Computed values

Within DFT-HSE06, Sc6WO12 [R-3] is found to have a computed E_g (direct) of 4.93 eV, a density ρ of 5.00 g/cm3 and a ΔE vs. competing phases of 5 meV per atom.
Within r2SCAN+U+rVV10, PdNb2O6 [C2/c] is found to have a computed E_g (direct) of 1.17 eV.
Sr3GeO5 [I4cm] was studied in r2SCANh, where its computed E_g (direct) equals 4.37 eV, its computed E_g (with SOC) equals 4.37 eV, its density ρ equals 5.21 g/cm3 and its ΔE vs. competing phases equals 24 meV per atom.
terbium stannate [Fd-3m] was studied in DFT-HSE06 (remark: 4f levels left out), where its computed E_g (direct) equals 4.54 eV and its computed E_g (with SOC) equals 4.52 eV.
GaSiO3 [I41/a] was studied in DFT-HSE06, where its computed E_g (direct) equals 4.42 eV.
magnesium cyanamide [R-3m] was studied in DFT-HSE06, where its computed E_g (direct) equals 5.90 eV.
rubidium calcium hydride [Pm-3m] was studied in DFT-HSE06, where its computed E_g (direct) equals 4.45 eV.
Within DFT-HSE06, Mn2TiS6 [P-3m1] is found to have a computed E_g (direct) of 0.98 eV.
Within DFT-HSE06, CsErZnTe3 [Cmcm] (remark: 4f levels left out) is found to have a computed E_g (direct) of 2.14 eV and a computed E_g (with SOC) of 1.91 eV. In experiments on it, the band gap is 2.12 eV (approximate value) and the band gap is 2.12 eV (orthorhombic, approximate).
potassium tetratitanate [C2/m] was studied in DFT-HSE06, where its computed E_g (direct) equals 4.98 eV, its density ρ equals 3.43 g/cm3 and its ΔE vs. competing phases equals -1 meV per atom. When it is measured, the band gap is 3.54 eV (optical absorption edge).
Y4In3(BAs2O8)(AsO4)6 [I-42m] was studied in B3LYP, where its computed E_g (direct) equals 4.47 eV, its computed E_g (with SOC) equals 4.46 eV, its density ρ equals 4.79 g/cm3 and its ΔE vs. competing phases equals 156 meV per atom.
Ga2GeTe [P-4m2] was studied in r2SCAN+rVV10, where its computed E_g (direct) equals 0.82 eV.
Within DFT-HSE06, ZrSn2O6 [P-31m] is found to have a computed E_g (direct) of 5.12 eV, a computed E_g (with SOC) of 5.12 eV, a density ρ of 6.46 g/cm3 and a ΔE vs. competing phases of 100 meV per atom.
Ba3Si6O12N2 [P-3] was studied in DFT-HSE06, where its computed E_g (direct) equals 6.61 eV.
Within DFT-HSE06, MgV2O5 [Cmcm] is found to have a computed E_g (direct) of 3.85 eV.
Li3PaS4 [P2/c] was studied in DFT-HSE06, where its computed E_g (direct) equals 2.80 eV.
CdGa4As4S [R3m] was studied in DFT-HSE06, where its computed E_g (direct) equals 1.24 eV and its computed E_g (with SOC) equals 1.13 eV.
Y3BiS6 [P21/m] was studied in DFT-HSE06, where its computed E_g (direct) equals 2.71 eV.
Within DFT-HSE06, TlPt2S3 [P-3m1] is found to have a computed E_g (direct) of 1.35 eV and a computed E_g (with SOC) of 1.14 eV.
iridarsenite (iridium diarsenide) was studied in DFT-HSE06, where its computed E_g (direct) equals 1.63 eV and its computed E_g (with SOC) equals 1.33 eV. In the lab, IrAs2 (P21/c) shows an optical gap of 1.0 eV (298 K, approximate).
lithium ditungstate [P-1] was studied in r2SCAN+rVV10, where its computed E_g (direct) equals 4.09 eV. As measured, it has a band gap of 4.03 eV (powder, UV-Vis diffuse reflectance).
Within DFT-HSE06, CdGaSbTe [I212121] is found to have a computed E_g (direct) of 0.98 eV and a computed E_g (with SOC) of 0.73 eV.
BiMoO4 [P-1] was studied in DFT-HSE06, where its computed E_g (direct) equals 2.35 eV.
Within DFT-HSE06, Ag2HgSiTe4 [I-42m] is found to have a computed E_g (direct) of 0.68 eV and a computed E_g (with SOC) of 0.44 eV.